Computed values

- ZrPtAu (P-4m2), (001) surface plane: r²SCAN surface energy σ 1.84 J/m²
- Nb<sub>8</sub>Si<sub>11</sub>As<sub>5</sub> (Pmm2): r²SCAN bulk modulus B 166 GPa
- delafossite AgRhO<sub>2</sub> (R-3m), (01-12) surface plane: r²SCAN VBM depth below vacuum 4.66 eV
- Mg<sub>7</sub>MoInSn<sub>7</sub>Sb<sub>16</sub> (P1), (100) surface plane: r²SCAN+rVV10 surface energy σ 0.58 J/m²
- Ge2Se3 (Cmc21): r²SCAN+rVV10 formation enthalpy -0.19 eV/atom
- Ta<sub>7</sub>S (P4/nmm): r²SCAN+rVV10 net spin moment 0.00 μ_B/atom
- Co<sub>3</sub>Rh<sub>2</sub>Pd<sub>4</sub> (I4/mmm): r²SCAN bulk modulus B 194 GPa
- Li<sub>3</sub>CuF<sub>6</sub> (R-3): r²SCAN+U volumetric mass density 3.30 g cm⁻³, energy relative to the most stable decomposition products 8 meV/atom
- Zn2Ga4Se5S3 (P21): r²SCAN volumetric mass density 4.68 g cm⁻³, energy relative to the most stable decomposition products 16 meV/atom, E<sub>coh</sub> 3.36 eV/atom
- SrZr<sub>2</sub>N<sub>3</sub> (P6<sub>3</sub>mc), (10-10) surface plane: r²SCAN work function 2.67 eV
- W3TcAs8 (C2/m), (001) surface: RPBE RPBE ΔE<sub>ads</sub>(*H) 0.21 eV, RPBE adsorption energy of OH 0.68 eV, RPBE adsorption energy difference ΔE_H − ΔE_OH -0.46 eV
- ThZrN2 (R-3m): r²SCAN net spin moment 0.00 μ_B/atom
- Cu2NiGe (P-3m1): r²SCAN (remark: the magnetic order is undecided) net spin moment 0.07 μ_B/atom
- CsPa<sub>3</sub>O<sub>8</sub> (R-3m): r²SCAN+rVV10 net spin moment 0.00 μ_B/atom
- K<sub>2</sub>Zn<sub>2</sub>ZrS<sub>5</sub> (C2/m): HSE06 calculated band-gap energy 1.50 eV
- Cs<sub>7</sub>CaTe<sub>5</sub>F<sub>23</sub> (P-1): r²SCAN+rVV10 mean atomic volume 20.9 A^3/atom
- TiWFe<sub>4</sub>Al<sub>2</sub> (I4<sub>1</sub>/amd): r²SCAN volumetric mass density 8.76 g cm⁻³, energy relative to the most stable decomposition products -1 meV/atom, E<sub>coh</sub> 5.05 eV/atom
- Na<sub>14</sub>Li (I4/m), (123) surface plane: r²SCAN surface energy σ 0.24 J/m²
- TiTaN<sub>3</sub> (Cmcm): PBEsol net spin moment 0.00 μ_B/atom
- Heusler Co<sub>2</sub>MnGe, (110) surface plane: r²SCAN (remark: on (110), N next to Co and Mn, H to Co) dissociative adsorption barrier of gas-phase NH<sub>3</sub> (r2SCAN) 0.13 eV, E<sub>a</sub>(NH<sub>3</sub>* dissociation, r2SCAN) 0.90 eV, DFT-r2SCAN transition-state energy for bond cleavage in NH<sub>3</sub> 0.13 eV
- NiSbAsO<sub>4</sub> (Pmc2<sub>1</sub>): r²SCAN+U volumetric mass density 5.28 g cm⁻³, energy relative to the most stable decomposition products -9 meV/atom
- Cu3Au-type NbIr<sub>3</sub>: r²SCAN mean atomic volume 14.8 A^3/atom; vs experiment: volume 14.75 Å³/atom (diffraction)
- Zn16Ge15BiSb31Te (P1): HSEsol mean atomic volume 28.2 A^3/atom
- indium(II) selenide (InSe) (Pnnm): r²SCAN+rVV10 volumetric mass density 6.12 g cm⁻³, energy relative to the most stable decomposition products 16 meV/atom, E<sub>coh</sub> 3.31 eV/atom; vs experiment: InSe (rhombohedral, R3m): density 5.59 g/cm³